With DFT (LDA), we obtain for rhombohedral Li2NiMn3O8 in R-3m, rhombohedral (remark: not the ground state) a largest local spin magnetic moment μ_spin of 2.568 μ_B. Experimentally, LiNi0.5Mn1.5O4 (P4332) has an ordered moment of 2.8 μB (for Mn, at 5 K, by neutron diffraction, on a powder).

With DFT-PBEsol, we obtain for cubic LaFeAl2O6 in Fm-3m, cubic (remark: not the ground state) a largest local spin magnetic moment μ_spin of 3.774 μ_B.

Calculations on Ruddlesden-Popper Sr3Fe2O6 in I4/mmm (-1.2% biaxial strain in the (110) plane) with DFT-PBE yield a largest local spin magnetic moment μ_spin of 3.464 μ_B, a strain energy of 3.226 meV per atom and a ⟨σ∥⟩ (tension positive) of -2.910 GPa.

Calculations on orthorhombic HfVTi2O8 in Cmm2, orthorhombic with LAK yield a largest local spin magnetic moment μ_spin of 0.970 μ_B.

Calculations on orthorhombic TiBrCl in Fddd, orthorhombic with DFT (LDA) yield a largest local spin magnetic moment μ_spin of 1.848 μ_B.

Calculations on tetragonal YCr4Fe8 in I4/mmm, tetragonal with DFT-PBE yield a largest local spin magnetic moment μ_spin of 1.750 μ_B.

Calculations on orthorhombic Mn4NiO5 in Amm2, orthorhombic with PBE+U yield a largest local spin magnetic moment μ_spin of 4.600 μ_B.

Calculations on YRe2FeO8 in P2/c with PBE+U yield a largest local spin magnetic moment μ_spin of 3.710 μ_B.

Calculations on AgCrSe2 in R3m (+0.5% biaxial strain in the (0001) plane) with PBE0 yield a largest local spin magnetic moment μ_spin of 3.030 μ_B. As measured, unstrained AgCrSe2 (layered R3m, ordered Ag) has an ordered moment of 2.58 μB (for Cr, 1.5 K, neutron powder diffraction).

Calculations on K4NiCr2O6 in C2/m with DFT (r2SCAN) yield a largest local spin magnetic moment μ_spin of 2.770 μ_B.

Calculations on trigonal VSn2S6 in P-3m1, trigonal with HSEsol yield a largest local spin magnetic moment μ_spin of 1.197 μ_B.

With hybrid DFT (HSE06), we obtain for corundum vanadium sesquioxide (+2.4% uniaxial strain along [0001]) a largest local spin magnetic moment μ_spin of 1.521 μ_B. In experiments on unstrained V2O3 (R-3c), the ordered moment is 1.2 μB (for V).